{"compound": "triclinic Zn4SeS3F4", "space_group": "P1, #1", "method": "r2SCAN+D3(BJ)", "mean electronic relative permittivity": 3.361, "long-wavelength refractive index (mean over directions)": 1.833}
{"compound": "Mg2Pt4Ag2B", "space_group": "I4/mmm", "method": "DFT-PBEsol", "volume [Å³ per atom]": 15.0}
{"compound": "monoclinic AgHgBi2As2", "space_group": "Pm, #6", "method": "DFT-PBEsol", "remark": "without LO-TO splitting", "top optical phonon [cm⁻¹]": 150}
{"compound": "Sr2GeO4", "space_group": "I4/mmm", "system": "+1% biaxial strain in the (001) plane", "method": "DFT-PBEsol", "energy relative to the unstrained cell [meV/atom]": 1.596, "mean in-plane stress, positive in tension [GPa]": 2.178}
{"compound": "tetragonal CuInSb", "space_group": "P4/nmm, #129", "method": "DFT-PBEsol", "energy of formation [eV per atom]": 0.05}
{"compound": "orthorhombic GaAl2P2N", "space_group": "Imm2, #44", "method": "DFT-HSE06", "calculated smallest direct gap [eV]": 1.636}
{"compound": "cubic Ag3Te", "space_group": "Pm-3m, #221", "method": "HISS+SOC", "calculated band gap [eV]": 0.00}
{"compound": "Na8SeS3", "space_group": "Pm-3m", "method": "DFT-PBEsol", "density [g/cm³]": 2.113, "mean distance to the nearest neighbour [Å]": 2.832, "lattice constant a [Å]": 6.559, "mean distance from S to its 8 nearest neighbours [Å]": 2.827, "mean distance from Se to its 8 nearest neighbours [Å]": 2.881}
{"compound": "monoclinic K3HfZr2Te6", "space_group": "Cm, #8", "method": "DFT-HSE06", "density of states within about 0.4 eV of the Fermi level [states/eV per atom]": 0.432, "energy of mixing from KZrTe2 and KHfTe2 in the R3m structure [meV/atom]": -2.054}
{"compound": "Rh2PdAl3", "space_group": "P4/mmm", "method": "vdW-DF3-opt1", "density of states within about 0.2 eV of the Fermi level [states/eV per atom]": 0.339}
{"compound": "Cd5NiO6", "space_group": "C2/m", "method": "PBEsol+DMFT", "largest lasting moment of a d shell in the paramagnet [μB]": 1.897, "largest instantaneous moment of a d shell [μB]": 1.924}
{"compound": "triclinic WSCl4", "space_group": "P-1, #2", "system": "at 1.5 gigapascals", "method": "HSE06+D3(BJ)", "calculated band gap [eV]": 2.63}
{"compound": "Hf2TiAlC4", "space_group": "Pmmm", "method": "SevenNet-l3i5 (machine-learned potential)", "volume [Å³ per atom]": 11.6}
{"compound": "rhombohedral In2LuAlS6", "space_group": "R3, #146", "system": "cell parameters taken from Y2LuAlS6", "method": "DFT-PBEsol", "calculated band gap [eV]": 1.37}
{"compound": "orthorhombic BaAl2O4", "space_group": "Ama2, #40", "method": "AK13", "mean electronic relative permittivity": 2.713, "long-wavelength refractive index (mean over directions)": 1.647, "measured": "BaAl2O4 (P63): refractive index 1.683 (at 589 nm)"}
{"compound": "tetragonal TiPt3", "space_group": "I4/mmm, #139", "method": "revTPSS", "energy of formation [eV per atom]": -0.82}
{"compound": "trigonal GaAl3N4", "space_group": "P3m1, #156", "system": "at 15 gigapascals", "method": "DFT-HSE06", "calculated band gap [eV]": 5.26, "measured": "Al0.75Ga0.25N (alloy, wurtzite, P63mc): band gap 5.25 eV (film, 300 K, deep-UV photoluminescence)"}
{"compound": "La2CoNiSe6", "space_group": "R-3", "method": "DFT-r2SCAN", "density [g/cm³]": 6.695, "mean distance to the nearest neighbour [Å]": 2.561, "lattice constant a [Å]": 7.153, "lattice constant c [Å]": 14.60, "mean distance from the Se site to its 2 nearest neighbours [Å]": 2.468}
{"compound": "orthorhombic Bi2GeO5", "space_group": "Cmc2_1, #36", "system": "(100) biaxial strain, ε = +0.75%", "method": "DFT-PBEsol", "lowest optical phonon at the zone centre (negative if imaginary) [cm⁻¹]": 60.69, "mean electronic relative permittivity": 5.410, "long-wavelength refractive index (mean over directions)": 2.326}
{"compound": "orthorhombic Cs2SnBrCl3I2", "space_group": "Fmm2, #42", "system": "(100) biaxial strain, ε = +3%", "method": "DFT-r2SCAN", "lattice constant a [Å]": 10.12, "lattice constant b [Å]": 11.63, "lattice constant c [Å]": 11.77, "density [g/cm³]": 3.953, "mean distance to the nearest neighbour [Å]": 2.887, "shortest distance from Cs to its first shell of neighbours [Å]": 3.868}
{"compound": "monoclinic Li3SbSe3S", "space_group": "Cm, #8", "method": "DFT-r2SCAN", "volume [Å³ per atom]": 24.4}
{"compound": "hexagonal PdZn3", "space_group": "P6_3/mmc, #194", "method": "DFT-r2SCAN", "density of states within about 0.2 eV of the Fermi level [states/eV per atom]": 0.274}
{"compound": "orthorhombic BaMgAg2Ga", "space_group": "Imm2, #44", "method": "HISS", "remark": "doubtful: it relaxed to a cell whose proportions differ from the given one's by over 8%", "volume [Å³ per atom]": 25.6}
{"compound": "monoclinic Zn2CdHgS3Se", "space_group": "Pm, #6", "system": "+2.4% equibiaxial strain in (001), other strain components zero", "method": "DFT-r2SCAN", "remark": "without LO-TO splitting", "top optical phonon [cm⁻¹]": 290}
{"compound": "cubic AlPdNiIn", "space_group": "F-43m, #216", "method": "DFT-PBEsol", "remark": "without LO-TO splitting", "top optical phonon [cm⁻¹]": 233}
{"compound": "AgCuAl", "space_group": "I4mm", "method": "HSEsol", "density of states within about 0.2 eV of the Fermi level [states/eV per atom]": 0.176, "mean Fermi velocity [10⁵ m/s]": 13.25}
{"compound": "ScGaIn2S6", "space_group": "Pm", "system": "on the lattice of ScGaBi2S6", "method": "DFT-PBEsol", "lowest optical phonon at the zone centre (negative if imaginary) [cm⁻¹]": 29.59, "mean electronic relative permittivity": 6.458, "long-wavelength refractive index (mean over directions)": 2.541}
{"compound": "La2Co2AlSi", "space_group": "P4mm", "method": "MACE-MPA-0 (machine-learned potential)", "lowest optical phonon at the zone centre (negative if imaginary) [cm⁻¹]": 74.69}
{"compound": "SrMgCuGa", "space_group": "R3m", "method": "DFT-PBEsol", "bulk modulus [GPa]": 39}
{"compound": "AgAlTe2", "space_group": "Pmn21", "method": "DFT-PBEsol", "elastic Debye temperature [K]": 181.8}
{"compound": "SrZn2", "space_group": "Cmmm", "method": "DFT-PBEsol", "remark": "doubtful: the cell's symmetry or starting geometry may have kept it from a lower structure", "resistivity at 300 K [μΩ cm]": 18.1}
{"compound": "trigonal Mg2TiO4", "space_group": "P-3m1, #164", "system": "+4.5% shear deformation between [1-100] and [0001]", "method": "DFT-r2SCAN", "energy relative to the unstrained cell [meV/atom]": 3.147, "shear stress [GPa]": 2.023}